First-principles data

Compound  Space group  System  lab value  Functional  Result
Ag3 Na1 S2  Fd-3m  -  a = 12.358 Å (diffraction)  hybrid DFT (HSE06)  lattice constant a 12.51 Å
B1 Sc3 Tl1  R-3m  C on the B site (C(B)), 1 out of 7  -  DFT (r2SCAN)  lattice constant a 6.583 Å; lattice constant c 8.053 Å; mean distance from the doped site to its 6 nearest neighbours 2.283 Å; change in volume per atom -1.337 %